First-principles data

Task: estimate the r2SCAN result for magnesium metagermanate ilmenite (temperature: 600).
Answer: lattice thermal conductivity in its best direction at 600 K by the Boltzmann equation in r2SCAN 8.27 W/(m K), mean lattice thermal conductivity with one isotope of each element at 600 K by the Boltzmann equation in r2SCAN 7.81 W/(m K), share of the heat-carrying phonons' scattering that is by four-phonon collisions at 600 K by the Boltzmann equation in r2SCAN 6.2 %, free path beyond which half of the heat is carried at 600 K by the Boltzmann equation in r2SCAN 23.9 nm, lattice thermal conductivity along a at 600 K by the Boltzmann equation in r2SCAN 8.27 W/(m K) and lattice thermal conductivity along b at 600 K by the Boltzmann equation in r2SCAN 8.27 W/(m K)

Q: What does r²SCAN+rVV10 give for In3S4 (P-43m)?
A: The formation energy is -0.60 eV per atom.

Task: estimate the HSE06 result for SrCaPb (Pnma, orthorhombic).
Answer: lattice thermal conductivity in its best direction at 300 K by the Boltzmann equation in HSE06 1.45 W/(m K)

Task: estimate the r²SCAN+rVV10 result for Ca2WO5 (P21/c).
Answer: shear modulus 64 GPa and Young's modulus 165 GPa

Q: What does r2SCAN give for BaCu3Ga2 (Cmmm, orthorhombic) (spin-orbit: if heavy)?
A: The phonon-limited resistivity at 300 K along the best direction is 20.13 μΩ cm, the ratio of the highest to the lowest resistivity by direction is 2.11, the phonon-limited resistivity at 77 K by Ziman's formula in r2SCAN, with any correction for spin-orbit coupling is 5.23 μΩ cm, the rise of the phonon-limited resistivity with temperature at 300 K in r2SCAN, with any correction for spin-orbit coupling is 0.345 % per K, the Drude lifetime of the electrons at 300 K in r2SCAN, with any correction for spin-orbit coupling is 5.9 fs and the plasma energy in r2SCAN, with any correction for spin-orbit coupling is 5.71 eV.

Task: estimate the r2SCAN result for Tc2Si (Pnma, orthorhombic).
Answer: formation energy -0.24 eV per atom

Q: What does r2SCAN give for the (001) surface of Ca3Zr2O7 (Cmcm)?
A: The surface energy is 1.16 J/m².

Q: What does Boltzmann equation in r²SCAN+rVV10 give for Ca3(BO3)P (P63/mmc)?
A: The share of the lattice thermal conductivity that is tunnelling between modes at 300 K by the Boltzmann equation in r2SCAN is 8.29 %, the ratio of the best direction's lattice thermal conductivity to the worst's at 300 K by the Boltzmann equation in r2SCAN is 1.13, the lattice thermal conductivity in its worst direction at 300 K by the Boltzmann equation in r2SCAN is 3.62 W/(m K), the mean width of the phonons, as a share of their frequency, at 300 K by the Boltzmann equation in r2SCAN is 2.19 % and the mean lattice thermal conductivity at 300 K by the Boltzmann equation in r2SCAN is 3.78 W/(m K).

Q: What does r²SCAN+U give for Ca3MnO4 (C2/m, monoclinic)?
A: The largest atomic moment is 4.34 μB, the magnetisation is 0.00 T and the lead of parallel spins over the best other order is -3 meV per magnetic atom.

Task: estimate the r2SCAN result for CrB-type vanadium monoboride.
Answer: density 5.72 g/cm³, energy above competing phases -56 meV/atom, cohesive energy 6.35 eV/atom and states at Fermi level 0.28 per eV per atom
In experiments on it, the density is 5.6 g/cm³ (orthorhombic, theoretical density).

Task: estimate the r2SCAN result for MnBrF (Pmmn, orthorhombic).
Answer: density 3.98 g/cm³, energy above competing phases 57 meV/atom and cohesive energy 3.82 eV/atom

Task: estimate the r²SCAN, of the electrons alone, at long wavelengths result for disilicon dinitride oxide (Cmc21, orthorhombic).
Answer: refractive index 1.787 and birefringence 0.104
As measured, it has a refractive index of 1.855 (sinoite, at 589 nm, middle principal value).

Task: estimate the AMSET without the carriers' screening of phonons (r²SCAN's bands fitted to HSE06's, with spin-orbit coupling) result for LaGaSe2 (Pm, monoclinic).
Answer: mobility of holes at 600 K by AMSET 37 cm²/(V s), peak power factor with holes at 600 K by AMSET 12.3 μW/(cm K²), Seebeck coefficient with 10¹⁹ holes per cm³ at 600 K by AMSET 307 μV/K, peak figure of merit with holes at 600 K for an assumed lattice 0.43, mobility of holes at 600 K by AMSET along the second-best axis 35 cm²/(V s) and rate at which polar phonons scatter holes in the pure crystal at 600 K 110.6 per ps

Task: estimate the r²SCAN+U result for AgFeMo2O8 (P2/c, monoclinic).
Answer: net magnetic moment 0.00 μB per atom

Task: estimate the PBE0 result for SrAuO2 (C2/m, monoclinic).
Answer: electronic permittivity 4.97, lowest optical vibration at Γ 65 cm⁻¹ and highest vibration at Γ, with the longitudinal shift 674 cm⁻¹

Task: estimate the r2SCAN result for brownmillerite-type Sr2MnGaO5.
Answer: volume 13.3 Å³ per atom
As measured, it has a volume of 13.46 Å³/atom (diffraction).

Q: What does HSE06 give for BaTe3 (P-421m)?
A: The net magnetic moment is 0.00 μB per atom.

Q: What does r2SCAN give for BaCuScS3 (Cmcm, orthorhombic)?
A: The formation energy is -1.89 eV per atom.

Q: What does r2SCAN give for the (011) surface of Ti6TaRh5 (Immm)?
A: The work function is 3.60 eV.

Q: What does phonons alone in PBEsol, with the spins held in order, at 300 K give for Fe8Rh (I4/mmm)?
A: The phonon-limited mean free path of electrons at 300 K is 8.6 nm and the phonon-limited resistivity at 300 K is 9.39 μΩ cm.

Q: What does r2SCAN give for the (10-11) surface of W6Mo (R-3)?
A: The surface energy is 3.77 J/m².

Task: estimate the HSE06 result for tristrontium aluminate (Cm, monoclinic).
Answer: birefringence at 193 nm on HSE06's bands 0.071 and refractive index at 193 nm on HSE06's bands 1.97

Task: estimate the r2SCAN result for the (101) surface of Ti2CO (I41/amd).
Answer: work function 2.07 eV

Q: What does HSE06 give for pseudowollastonite-type strontium metasilicate?
A: The lattice thermal conductivity in HSE06 at 300 K in the best direction is 2.89 W/(m K).